Simulation summary

Within r2SCAN meta-GGA, Ag3InGeO5 (P4/nmm) is found to have a crystal density of 7.19 g/cm³, a signed distance to the hull of all other phases (positive above) of 204 meV atom⁻¹, a cohesive energy (E_coh) of 3.80 eV atom⁻¹ and a Fermi-level density of states of 0.18 per eV per atom.
Within r2SCAN meta-GGA, MnAl4 (Cmcm) is found to have an E_f of -0.1 eV atom⁻¹. Experimentally, MnAl4 (P63/mmc) has a formation enthalpy of -108.4 kJ/mol.